First-principles data

formula & space group & case & observed & method & remark & result \\
\hline
VCrFeSi & F-43m & (110) surface, 8.0 Å film & - & PBEsol & - & DOS within ~0.2 eV of E$_{F}$ 0.778 states/eV per atom; degree of spin polarisation around E$_{F}$ -26.30 %; largest on-site spin moment 2.142 μ_B \\
Rb$_{2}$ZnGe & Cmcm & neutral Rb self-interstitial (Rb$_\text{i}$), 32-atom cell & - & PBE0 & - & calculated maximum gap around the Fermi energy 0.619 eV; largest on-site spin moment 0.026 μ_B \\
Co$_{2}$CuAl$_{2}$ & R-3m & substitutional Pt on the Co site (PtCo), 1 in 14 & - & SevenNet-0 (machine-learned potential) & - & substitution energy E$_{sub}$ -1.52 eV \\
SnSiGe$_{2}$ & P-4m2 & substitutional Ga on the Si site (GaSi) (site 2 of 2), 1 in 6 & - & HSE06 & - & calculated maximum gap around the Fermi energy 0.315 eV; calculated electronic gap between occupied and empty levels 0.000 eV \\
CsRbTlSb & Imm2 & (010) surface, 6.2 Å film & - & PBEsol & - & valence band maximum below the vacuum level 1.45 eV \\
Ta2Mo & P-3m1 & neutral Mo vacancy, 36-atom cell, Ta-rich & - & PET-OMAD-S (machine-learned potential) & - & defect formation energy 3.05 eV \\
YNi2In & P63/mmc & (10-10) surface, 11.3 Å film & - & PBEsol & - & surface energy σ 1.74 J/m² \\
MgWRh$_{6}$ & P4/mmm & substitutional Mo on the W site (MoW), 1 in 4 & - & PBEsol & - & substitution energy E$_{sub}$ 0.15 eV \\
Sr$_{2}$Pd$_{3}$ZnSi$_{4}$ & C222 & - & - & AM05 & - & DOS within ~0.4 eV of E$_{F}$ 0.410 states/eV per atom \\
Ba$_{3}$NiO$_{5}$ & I4/mcm & - & - & HISS & - & largest on-site spin moment 2.140 μ_B \\
L21 Co$_{2}$FeAl & - & - & CoFe0.5Al0.5 (Pm-3m): ordered moment = 2.68 μB (film, 10 nm, for Fe, 300 K, XMCD sum rules) & PBEsol+SOC & - & DOS within ~0.4 eV of E$_{F}$ 0.482 states/eV per atom; largest on-site spin moment 2.708 μ_B; largest absolute orbital contribution to an atom's magnetic moment 0.051 μ_B \\
Y$_{6}$AlTe$_{2}$ & P-62m & neutral Te self-interstitial (Te$_\text{i}$), 27-atom cell & - & HISS & - & DOS within ~0.4 eV of E$_{F}$ 0.636 states/eV per atom \\
Mg$_{3}$La$_{4}$Ge (1 1 0) surface & P4/mmm & 11.1 Å film & - & r²SCAN+SOC & - & calculated band gap 0.00 eV \\
SrRuSn$_{3}$ (1 0 0) surface & I4mm & 9.6 Å film & - & optB86b-vdW & - & electron work function 3.99 eV \\
Ru$_{6}$Pt & P-3m1 & substitutional Ni on the Pt site (NiPt), 25% Ni & - & r2SCAN & - & a 2.707 angstrom; lattice parameter c 30.02 angstrom; doped-site bond distance d$_{avg}$, averaged over the 12 nearest neighbours 2.631 angstrom; change in average atomic volume -1.104 % \\
FeB$_{2}$ & - & thin film exposing the (10-10) face, about 10 Å thick, with Ru for the outermost Fe & - & PBEsol & - & electron work function 4.83 eV \\
HfZrMoS$_{6}$ & P312 & - & - & SCAN+rVV10 & - & ΔH$_{f}$ -1.35 eV atom⁻¹ \\
Nb$_{2}$Mo$_{3}$Si$_{10}$ (0 1 0) surface & Fmmm & 8.0 Å film & - & r²SCAN+SOC & - & electron work function 4.38 eV \\
Co$_{4}$PdNi (0 1 0) surface & Amm2 & 7.6 Å film & - & r2SCAN & - & electron work function 4.42 eV \\
eta2-AlCu & C2/m & - & - & r2SCAN & doubtful & DOS within ~0.4 eV of E$_{F}$ 0.184 states/eV per atom \\
Ta$_{2}$CoAl$_{3}$ & R-3m & - & - & r2SCAN & - & calculated band gap 0.00 eV \\
BaMnFeP$_{2}$ & I-4m2 & substitutional As on the P site (AsP), 1 in 10 & - & PBEsol & - & DOS within ~0.4 eV of E$_{F}$ 0.831 states/eV per atom; degree of spin polarisation around E$_{F}$ -37.96 %; total spin magnetic moment of the cell 6.596 μ_B; largest on-site spin moment 1.162 μ_B \\
Hf$_{2}$ZrNb$_{2}$S$_{10}$ & P3m1 & substitutional vanadium on the Nb site (site 1 of 2), 1 in 6 & - & r2SCAN & - & DOS within ~0.4 eV of E$_{F}$ 0.226 states/eV per atom; degree of spin polarisation around E$_{F}$ 8.34 %; total spin magnetic moment of the cell 1.12 μ_B; largest on-site spin moment 2.026 μ_B \\
VRh$_{3}$ & Pm-3m & substitutional Cu on the vanadium site (Cu$_\text{V}$), 1 in 8 & - & WC & - & DOS within ~0.4 eV of E$_{F}$ 0.847 states/eV per atom \\